Mn3AlC [Pm-3m] / PBE / a 3.803 angstrom / crystallographic density D$_x$ 6.153 g/cm3 / average nearest-neighbor distance 2.059 angstrom / min. Al–1NN distance 2.689 angstrom / longest Al bond length in the first coordination shell 2.689 angstrom [measured: a = 3.869 Å (powder, X-ray diffraction)]
W3MoSe4Te4 [Pmm2], -1.5% biaxial strain in the (010) plane / PBE+D3(BJ) / a 3.343 angstrom / lattice constant b 13.50 angstrom / unit cell dimension c 5.776 angstrom / crystallographic density D$_x$ 9.388 g/cm3 / average nearest-neighbor distance 2.589 angstrom / min. Mo–1NN distance 2.538 angstrom
ZnMn2Te4 [Fd-3m], -0.75% biaxial strain in the (111) plane / CHGNet 0.3.0 (machine-learned potential) / total energy per atom referenced to zero strain 0.259 meV/atom / mean in-plane normal stress in the tension-positive convention -0.190 GPa
MoNi [No. 123] / WC / D(E) averaged from about 0.2 eV below to about 0.2 eV above E$_F$ 1.081 states/eV per atom / avg. Fermi velocity v$_F$ 3.877 10⁵ m/s
Al$_2$PSb [No. 115] / LDA / average volume per atom 23.9 Å³/atom
Sn$_4$C$_3$Ge [No. 115] / PBEsol / average volume per atom 18.6 Å³/atom
Ti$_4$Pt$_3$NiSi$_8$ [No. 6] / r²SCAN / D(E) averaged from about 0.4 eV below to about 0.4 eV above E$_F$ 0.525 states/eV per atom
Sc$_2$AlN$_3$ [No. 164], +1% uniaxial strain along [11-20] / PBEsol / average lateral strain -0.206 %
AlBNAs [No. 187] / PBE+D3(BJ) / crystallographic density D$_x$ 3.463 g/cm3 / average nearest-neighbor distance 1.880 angstrom / a 3.257 angstrom / unit cell dimension c 6.615 angstrom / average As-site bond length (3 nearest neighbors) 1.880 angstrom
WMo$_3$S$_8$ [No. 25] / GFN1-xTB (tight binding) (remark: doubtful: it relaxed to a cell whose proportions differ from the given one's by over 8%) / average volume per atom 17.6 Å³/atom
SnGeSi$_4$N$_8$ [No. 6], +2.4% uniaxial strain along [100] / PBE+D3 / conduction-band effective mass 0.46 m_e
TiTaSiGe [No. 47] / LDA / D(E) averaged from about 0.2 eV below to about 0.2 eV above E$_F$ 0.477 states/eV per atom
Nb$_{10}$FeSn$_7$ [No. 162] / PBE / net magnetization 0.12 μ_B/atom
Ni$_2$SeS [No. 187] / MACE-MPA-0 (machine-learned potential) / single-crystal elastic constant C44 3.24 GPa
spinel MgGa2O4 [Fd-3m] / PBEsol / lowest ω$_{opt}$(Γ) (< 0 if imaginary) 132.6 1/cm / average high-frequency dielectric constant 3.678 / zero-frequency electronic refractive index (directional average) 1.918 / Δn (n$_e$ − n$_o$) 0.000 [measured: refractive index 1.869 (spinel, single crystal, at 800 nm, ellipsometry)]
aluminum arsenide / PBEsol / average volume per atom 22.9 Å³/atom [measured: volume 22.67 Å³/atom (diffraction)]
Al$_4$HfZrC$_5$ [No. 160], +2.4% biaxial strain in the (0001) plane, other dimensions held / rSCAN / D(E) averaged from about 0.4 eV below to about 0.4 eV above E$_F$ 0.140 states/eV per atom
HfSnO$_4$ [No. 166], at 8 GPa / PBEsol / enthalpy difference with respect to the I41/a structure 61.63 meV/atom
InAlSe$_3$ [No. 148] / PBE (remark: doubtful: it includes the strain energy of another functional's geometry) / formation enthalpy -0.61 eV per atom
La$_2$AgZnSb$_4$ [No. 115], -3% biaxial strain in the (001) plane / PBE / average volume per atom 26.0 Å³/atom
VSnS$_4$, two-dimensional (2D) nanosheet, -2% uniaxial strain in its plane, at right angles to a shortest lattice vector / PBEsol / in-plane lateral strain 0.603 %
wurtzite aluminum antimonide / PBE / a 4.386 angstrom / unit cell dimension c 7.218 angstrom / crystallographic density D$_x$ 4.107 g/cm3 / average nearest-neighbor distance 2.690 angstrom [measured: AlSb (F-43m): density 4.26 g/cm³ (300 K)]
SrCd$_2$Sb$_2$ [No. 164] / LDA / D(E) averaged from about 0.2 eV below to about 0.2 eV above E$_F$ 0.040 states/eV per atom
SrY$_2$Si$_2$ [No. 99], -1% uniaxial strain along [001] / PBE / average lateral strain 0.346 %
HfTiN2 [P4/mmm] / PBE / single-crystal elastic constant C13 116.9 GPa / single-crystal elastic constant C33 587.9 GPa / single-crystal elastic constant C44 141.4 GPa / VRH Poisson's ratio 0.234 / longitudinal sound speed in the polycrystalline material 7.123 km s⁻¹ / speed of sound (shear waves, polycrystal) 4.195 km s⁻¹
LaScHf$_2$O$_7$ [No. 5] / MACE-MPA-0+D3(BJ) (machine-learned potential) / formation enthalpy -3.65 eV per atom
TiNbCN [No. 123] / PBE / crystallographic density D$_x$ 6.612 g/cm3 / average nearest-neighbor distance 2.187 angstrom / a 3.094 angstrom / unit cell dimension c 4.375 angstrom / average Nb-site bond length (6 nearest neighbors) 2.188 angstrom
MgPbO2 [P4mm] / r²SCAN+rVV10 / modulus of rigidity (Hill average) 16.70 GPa / Young's modulus (Voigt–Reuss–Hill average) 43.09 GPa / single-crystal elastic constant C11 125.9 GPa / single-crystal elastic constant C12 94.27 GPa / single-crystal elastic constant C13 15.45 GPa
RuIrO4 [P-421m], -3% biaxial strain in the (110) plane / r²SCAN / D(E) averaged from about 0.4 eV below to about 0.4 eV above E$_F$ 0.442 states/eV per atom / total energy per atom referenced to zero strain 47.50 meV/atom / mean in-plane normal stress in the tension-positive convention -24.97 GPa
Cs2AlGaS4 [C2] / PBEsol / hole effective mass (harmonic mean over directions) 1.939 m_e
CoMnCTe [No. 31] / r²SCAN / D(E) averaged from about 0.2 eV below to about 0.2 eV above E$_F$ 0.431 states/eV per atom / spin polarisation in the vicinity of the Fermi level -12.38 % / largest on-site spin moment 2.556 μ_B
Sr$_2$FeVO$_6$ [No. 123], at 4 GPa / PBEsol / volume change -2.144 %